{"compound": "Hf3As2", "space_group": "Pnma", "system": "r2SCAN structure, axes b < c < a", "method": "DFT-PBEsol", "mean Fermi velocity [×10⁵ m/s]": 3.22}
{"compound": "w-AlN:In with In at 41.7% of cation sites", "system": "stress-free, one quasi-random Al28In20N48 cell, single domain", "method": "r2SCAN+rVV10", "remark": "this method missed its lab check", "piezoelectric constant d33 [pm/V]": 5.8, "piezoelectric constant d31 [pm/V]": -2.8, "piezoelectric constant d15 [pm/V]": -4.9, "piezoelectric constant d33,f of a clamped film (along c) [pm/V]": 4.03}
{"compound": "gas-phase dissociative ionization e⁻ + Al(tBu)Cl2 → AlCl2⁺ + tBu + 2 e⁻", "method": "r2SCAN-D4//ωB97X-D3(BJ)", "remark": "not checked against measurements", "thermochemical threshold energy at 0 K [eV]": 10.60}
{"compound": "AlMo3", "space_group": "Pm-3n", "system": "Al on Mo's site paired with one Mo vacancy", "method": "RPBE", "remark": "the same calculation in r2SCAN missed its lab check on diffusion in compounds", "migration barrier [eV]": 3.09, "activation energy of diffusion, formation plus migration (stoichiometric crystal at 300 °C) [eV]": 6.64, "migration barrier counted from the lowest metastable state on its path [eV]": 2.66}
{"compound": "amorphous Al2O3 (7.2 OH/nm²) after the reaction Mo(C6H6)2 → Mo(C6H6)* + C6H6", "system": "reaction Mo(C6H6)* + H2 → MoH(C6H6)* + H* (with that H on an atom that held the fragment), 1.11 nm² cell, gas at 10 Pa", "method": "transition-state theory on HSE06-D3(BJ)//r2SCAN+rVV10", "remark": "not checked against measurements; a lower path may exist; one patch of a glass that a learned potential made; the precursor's own reaction is doubtful; the product can fall back, so it assumes a further step that takes 1 s; the saddle may be that of another motion; the slab has a lower form; with estimated vibrations", "log10 of the net rate per site in s⁻¹, ignoring competing reactions (150 °C)": -20.1, "log10 of the net rate per site in s⁻¹, ignoring competing reactions (250 °C)": -18.4, "log10 of the net rate per site in s⁻¹, ignoring competing reactions (350 °C)": -17.2, "log10 of the net rate per site in s⁻¹, ignoring competing reactions (450 °C)": -16.4}
{"compound": "gaseous CH3OCH2C(O)CH3", "method": "ωB97M-V//ωB97X-D3(BJ)", "remark": "not checked against measurements; the ion is at best metastable", "adiabatic electron affinity [eV]": -0.67}
{"compound": "OH adsorbed on bare MgO(100)", "system": "coverage 0.71 per nm², intact", "method": "rev-vdW-DF2//r2SCAN+rVV10", "remark": "not checked against measurements", "adsorption energy (negative if bound) [eV]": -1.30}
{"compound": "La3ZrSb5", "space_group": "P63/mcm", "method": "DFT-r2SCAN", "remark": "without dispersion, so weakly bound layers or chains may lie too far apart", "lattice constant a [Å]": 9.674, "lattice constant c [Å]": 6.426, "expt.": "a = 9.574, c = 6.349 Å (single crystal, 213 K, single-crystal X-ray diffraction at -60 degC)"}
{"compound": "gaseous SnBr2", "system": "name: tin dibromide", "method": "ωB97M-V without VV10//ωB97X-D3(BJ)", "remark": "not checked against measurements", "mean static electronic polarizability [Å³]": 13.0}
{"compound": "hydroxylated α-cristobalite SiO2(101) with 4.9 single silanols per nm²", "system": "reaction O-H* + SiMe3Cl + NH3 → O-SiMe3* + NH3·HCl (first ligand exchange), 1.63 nm² cell", "method": "r2SCAN+rVV10", "remark": "this method missed its lab check on barriers; a higher saddle may lie on the way; the saddle covers only a later part of the step", "activation barrier (from the start of the path) [eV]": 1.13, "transition-state energy (relative to the separated reactants) [eV]": -0.54, "reverse barrier (from the adsorbed products) [eV]": 1.25}
{"compound": "PbS2 → PbS + S (gas phase)", "method": "CCSD(T)//ωB97X-D3(BJ)", "remark": "not checked against measurements", "bond dissociation energy at 0 K [eV]": 1.69}
{"compound": "isolated slab with 8 metal-atom layers built from bulk P42/nmc HfO2 in the (112) orientation", "system": "indexed on a 3.6 × 3.6 × 5.2 Å cell, with 3 H2O taken up on each face per 36 Å² cell", "method": "r2SCAN on r2SCAN+rVV10 geometries", "remark": "the same calculation in r2SCAN+rVV10 missed its lab check; it may have no barrier to the lower form; only metastable", "surface energy (mean of both faces, relative to the crystal and free H2O at 0 K) [J/m2]": -0.24, "energy change from the bare film (per H2O taken up, negative if favorable) [eV]": -1.567}
{"compound": "bare Cu(111)", "system": "reaction F* + H* → HF (ligand's removal by adsorbed hydrogen; following HF → F* + H*), 0.88 nm² cell", "method": "RPBE//r2SCAN+rVV10", "remark": "not checked against measurements", "activation barrier [eV]": 0.96, "reverse barrier (from the adsorbed products) [eV]": 1.12}
{"compound": "SiI4 adsorbed on the clean, buckled-dimer Ge(100)-p(2×2) surface", "system": "coverage 0.78 per nm², reacted: split into SiI2 (on Ge) and 2 × I (on Ge), 2 I-Si bonds opened", "method": "rev-vdW-DF2//r2SCAN+rVV10", "remark": "the same calculation in r2SCAN+rVV10 missed its lab check; other products may be lower", "reactive adsorption energy from the gas (negative if exothermic) [eV]": -2.66}
{"compound": "gas-phase reaction WCl3(NMe2)3 → WCl2(NMe2)3 + Cl", "method": "a collision-limit estimate on ωB97M(2)//PBE0-D3(BJ)", "remark": "not checked against measurements; the functionals disagree widely", "log10 of an upper bound on the high-pressure rate constant in s⁻¹ (200 °C)": -14.8, "log10 of an upper bound on the high-pressure rate constant in s⁻¹ (300 °C)": -9.2, "log10 of an upper bound on the high-pressure rate constant in s⁻¹ (400 °C)": -5.3}
{"compound": "a-InGaZnO4 at a low density of 4.75 g/cm³", "system": "defect-free, quenched sample 7", "method": "LAK ΔSCF on r2SCAN geometries", "remark": "such values missed their lab check; a learned potential made the glass", "change in the mean binding-energy difference O 1s less In 3d (relative to crystalline In2O3) [eV]": 0.21, "change in the mean binding-energy difference O 1s less Ga 2p (relative to crystalline β-Ga2O3) [eV]": -0.18, "change in the mean binding-energy difference O 1s less Zn 2p (relative to crystalline ZnO) [eV]": -0.37}
{"compound": "clean (0001) facet of Co", "system": "reaction MoCl5 → MoCl4* + Cl* at a full inhibitor layer of bis(dimethylamino)dimethylsilane (bound by SiMe2(NMe2)2 → SiC6H17N2* + ½ H2; 0.7 per nm²), 1.47 nm² cell", "method": "r2SCAN+rVV10", "remark": "other bonds change too", "Bader charge of the reacting Co atom at the transition state [e]": 0.06, "Bader charge of the reacting Mo atom at the transition state [e]": 1.27, "Bader charge of the reacting Cl atom at the transition state [e]": -0.59}
{"compound": "B2H6 adsorbed on Si(111), with one H on each top Si atom", "system": "coverage 0.87 per nm², intact", "method": "HSE06-D3//r2SCAN+rVV10", "remark": "not checked against measurements", "adsorption energy (negative if bound) [eV]": -0.23}
{"compound": "CoSi2", "space_group": "Fm-3m", "system": "fluorite-type structure, in shear on (001) along [110], other stresses relaxed", "method": "DFT-r2SCAN", "remark": "the structure may change to another form before the highest stress; past the first instability in r2SCAN", "strain energy (at 31.5% shear strain) [meV/atom]": 320.2, "strain energy (at 35% shear strain) [meV/atom]": 396.0, "strain energy (at 38.5% shear strain) [meV/atom]": 476.0, "strain energy (at 40.2% shear strain) [meV/atom]": 515.3, "strain energy (at 42% shear strain) [meV/atom]": 610.9}
{"compound": "the gas-phase reaction Zn(SH)2 → Zn(SH) + SH", "method": "ωB97M(2)//PBE0-D3(BJ)", "remark": "not checked against measurements", "bond dissociation enthalpy at 298 K [kJ/mol]": 353.1}
{"compound": "the reaction CH3C(CH2)NC(CH3)N* → CH3C(CH)NC(CH3)N* + H* on Al/Ni-terminated NiAl(110)", "method": "r2SCAN+rVV10//rev-vdW-DF2", "remark": "not checked against measurements", "reaction energy (each species adsorbed separately) [eV]": -0.24}
{"compound": "oxygen-doped wurtzite Al0.75Sc0.25N (6.25% of the anion sites) with 2.08% compensating cation vacancies", "system": "(0001) film at -2% biaxial strain, one quasi-random Al35Sc12N45O3 cell, single domain", "method": "DFT (LDA)", "remark": "not checked against measurements", "piezoelectric constant e33 [C/m²]": 1.72, "piezoelectric constant e31 [C/m²]": -0.79, "piezoelectric constant e15 [C/m²]": -0.43, "piezoelectric constant e31,f of a clamped film [C/m²]": -1.58}
{"compound": "Al(CH3)I* → Al(CH3)* + I* on Mo(111)", "method": "r2SCAN+rVV10//rev-vdW-DF2", "remark": "the same calculation in rev-vdW-DF2 missed its lab check; no saddle, as the path falls straight to the products; the top lies below the separated reactants or products", "energy of the proposed path's top above the adsorbed reactant [eV]": -0.06}
{"compound": "Zr in place of Hf at the 180° domain wall on (010) in polar orthorhombic (Pca21) HfO2", "system": "with the tetragonal pattern reversed and the polar layers in register, which is locally Pbca, at +1% biaxial strain across the polar axis, charge 0, defect at (0, 0, 0) of the non-polar parent's cell, one defect per 53 Å² of wall, wall moving with oxygen crossing the cation plane", "method": "r2SCAN on r2SCAN+rVV10 geometries", "remark": "not checked against measurements", "barrier for the wall to step through the defect (easier direction) [eV]": 0.900, "barrier for the wall to step through the defect (harder direction) [eV]": 0.905, "highest overall climb for the wall to pass the defect (easier direction) [eV]": 0.904, "highest overall climb for the wall to pass the defect (harder direction) [eV]": 0.905, "barrier for the same area of wall without the defect [eV]": 0.898}